fcc ErH2: theory against experiment

Density
- measured: 8.36 g/cm³ (fluorite)
- calculated, PBE: 8.36 g/cm³
- calculated, PBEsol: 8.245 g/cm³
- calculated, r2SCAN: 8.47 g/cm³

Volume
- measured: 11.20 Å³/atom (diffraction)
- calculated, SevenNet-0 (machine-learned potential): 11.25 Å³/atom
- calculated, PBE: 11.21 Å³/atom
- calculated, r2SCAN: 11.06 Å³/atom
- calculated, LDA+U: 11.18 Å³/atom
- calculated, PBEsol: 11.36 Å³/atom
- calculated, SevenNet-l3i5 (machine-learned potential): 11.25 Å³/atom

Debye temperature
- measured: 381 K
- calculated, r2SCAN: 403 K

Formation energy
- measured: -53.5 kcal/mol, or -0.773 eV/atom (formation enthalpy, from dissociation pressures)
- measured: -49 kcal/mol, or -0.708 eV/atom (formation enthalpy, 298 K)
- measured: -220.1 kJ/mol, or -0.7603 eV/atom (formation enthalpy)
- calculated, r2SCAN: -0.807 eV/atom
- calculated, PBE: -0.691 eV/atom

Lattice constant a
- measured: 5.123 Å
- measured: 5.126 Å (β)
- measured: 5.128 Å (fluorite, 298 K)
- calculated, PBEsol: 5.146 Å